How well do first-principles methods describe Cr2Se3 (R-3)?

Lattice constant a
- calculated, PBEsol: 6.136 Å
- calculated, LDA: 6.045 Å
- measured: 6.25 Å (diffraction)

Volume
- calculated, PBEsol: 18.39 Å³/atom
- calculated, SevenNet-0 (machine-learned potential): 20.48 Å³/atom
- calculated, LDA: 17.46 Å³/atom
- calculated, PET-OMat-S (machine-learned potential): 20.64 Å³/atom
- calculated, MACE-MPA-0 (machine-learned potential): 20.85 Å³/atom
- measured: 19.49 Å³/atom (diffraction)

Lattice constant c
- calculated, PBEsol: 16.93 Å
- calculated, LDA: 16.55 Å
- measured: 17.38 Å (rhombohedral, NiAs-derived, hexagonal setting)